Calculated properties

Q: What does r2SCAN+D3(BJ) give for Bi substituting for Te (site 3 of 3) in HfZr2Se3Te3 (P3m1) (1 in 12)?
A: The lattice parameter along the a axis is 3.843 Å, the c lattice constant is 19.67 Å, the mean distance between the dopant and its 3 nearest neighbours is 3.030 Å and the change in cell volume per atom is -0.194 %.

Task: estimate the r2SCAN result for Zr_Sc (site 2 of 3) in trigonal C₂HfSb₂Sc₃ (P3m1) (site fraction 1/12).
Answer: lattice parameter along the a axis 3.420 Å, c lattice constant 14.05 Å, mean distance between the dopant and its 3 nearest neighbours 2.283 Å and change in cell volume per atom -0.091 %

Q: What does HSE06 give for rhombohedral O₇PV₃ (R3m)?
A: The lattice parameter along the a axis is 8.013 Å, the c lattice constant is 6.910 Å, the mass density is 3.835 g/cc, the mean nearest-neighbor separation is 1.728 Å and the separation of the closest pair of atoms is 1.517 Å.

Task: estimate the r2SCAN result for monoclinic CrHg₅O₆ (C2/c).
Answer: lattice parameter along the a axis 11.30 Å, b-axis length 11.82 Å, c lattice constant 6.671 Å and cell angle beta (conventional cell) 98.61 degrees
In experiments on it, a = 11.25, b = 11.63, c = 6.595 Å (X-ray powder diffraction, on the paper's own axes).

Task: estimate the r2SCAN result for P_Ti in cubic titanium(IV) sulfide (Fd3̄m) (site fraction 1/16).
Answer: lattice parameter along the a axis 9.798 Å, mean distance between the dopant and its 6 nearest neighbours 2.271 Å and change in cell volume per atom -0.350 %

Q: What does r2SCAN give for Pd_Ni (11-fold site) in orthorhombic Ni₂YZn (Pmma) (doped with 6.25% palladium)?
A: The lattice parameter along the a axis is 4.940 Å, the b-axis length is 3.954 Å, the c lattice constant is 6.598 Å, the mean distance between the dopant and its 11 nearest neighbours is 2.676 Å and the change in cell volume per atom is 1.307 %.

Q: What does r2SCAN+D3(BJ) give for Ca substituting for Mo in 2H-MoSe2 (P63/mmc) (5.56% Ca)?
A: The lattice parameter along the a axis is 3.343 Å, the c lattice constant is 12.91 Å, the mean distance between the dopant and its 6 nearest neighbours is 2.732 Å and the change in cell volume per atom is 1.752 %.

Q: What does r2SCAN give for Sn substituting for P (site 2 of 5) in Ga5AlP5Sb (Pmm2) (10% Sn)?
A: The lattice parameter along the a axis is 3.934 Å, the b-axis length is 3.962 Å, the c lattice constant is 17.14 Å, the mean distance between the dopant and its 4 nearest neighbours is 2.566 Å and the change in cell volume per atom is 3.062 %.